DFT results

## BiZrHf(110) slab in I4mm, no. 107, thickness t = 5.3 Å
r2SCAN+SOC results
remark: doubtful: it includes the strain energy of another functional's geometry
surface energy γ: 0.97 J m-2

## SnGa₂MgO₆ in R3, no. 146, Sn_Mg⁰, 40-atom simulation cell
r2SCAN results
mean outward NN displacement Δr around the defect: 0.148 angstrom
maximum atomic displacement in the host lattice: 0.300 angstrom

## ScMo2Fe9 in R-3m, neutral Fe vacancy (7-fold site), 36-atom cell, from the pure elements
PBEsol results
defect formation energy: 1.81 eV

## FeW₂Ta₃ in P4/mmm, no. 123
r2SCAN+rVV10 results
D(E) averaged from about 0.4 eV below to about 0.4 eV above E_F: 0.645 states/eV per atom
spin polarisation in the vicinity of the Fermi level: 19.78 %
largest local spin magnetic moment μ_spin: 1.664 μB

## WNiO₄ in C2/m, no. 12
LDA+U results
largest local spin magnetic moment μ_spin: 1.685 μB
experiment: WNiO4 (P2/c): ordered moment 2.25 μB (single crystal, for Ni, single-crystal neutron diffraction)

## Co₇PtSi₃Ge in Pm, no. 6, V_Si⁰ (site 2 of 3), 24-atom supercell, referenced to the pure elements
HSE06 results
remark: doubtful: it includes the strain energy of another functional's geometry
defect formation energy: 0.55 eV

## GaCd₂AgO₄ in Aem2, no. 39
PBEsol results
formation energy from the elements: -1.09 eV per atom

## Rb2LiIrH6 in P-3m1, (11-20) surface, 8.9 Å film
PET-OMat-S+D3(BJ) (machine-learned potential) results
surface energy γ: 0.46 J m-2

## Nb₂MnGe in Ama2, no. 40
HSEsol results
remark: doubtful: a missing or small moment may come from starting with too little spin, or none
D(E) averaged from about 0.4 eV below to about 0.4 eV above E_F: 0.389 states/eV per atom
mixing energy relative to Mn₃Ge and Nb₃Ge in the Pm3̄n structure: 351.1 meV per atom

## Mo₂W₃Ge₂Si₈ in C2/m, no. 12
PBEsol results
D(E) averaged from about 0.4 eV below to about 0.4 eV above E_F: 0.146 states/eV per atom
modulus of rigidity (Hill average): 187.8 GPa
Hill-averaged Young's modulus: 438.2 GPa
isotropic Poisson ratio (VRH): 0.166
longitudinal sound velocity v_l (polycrystalline): 7.205 km s⁻¹
v_t (polycrystal): 4.558 km s⁻¹

## hexagonal MgB₂, Cu_Mg, 4.17% Cu-doped
optB88-vdW results
remark: doubtful: the k-mesh, or the interpolation on it, may be too coarse
D(E) averaged from about 0.4 eV below to about 0.4 eV above E_F: 0.215 states/eV per atom

## TiZrHf₃Se₉Cl, 2D sheet, middle one of the dopant pairs
HSE06 results
electron work function: 4.84 eV

## Sc₂SbTe(112̄0) slab in P6₃/mmc, no. 194, thickness t = 8.2 Å
HSE12s results
calculated band-gap energy: 0.00 eV

## CoPS in Pmn2₁, no. 31, V_P⁰, 24-atom simulation cell
PBEsol+DMFT results
max. long-lived d moment (PM state): 0.250 μB
largest instantaneous d-shell magnetic moment: 1.349 μB

## RhHfAs(101̄0) slab in P6̄2m, no. 189, thickness t = 22.9 Å
HSE06 results
electron work function: 3.68 eV

## Au₂SrP in I4̄m2, no. 119
rVV10 results
D(E) averaged from about 0.2 eV below to about 0.2 eV above E_F: 0.481 states/eV per atom
average band velocity magnitude at E_F: 4.034 10⁵ m/s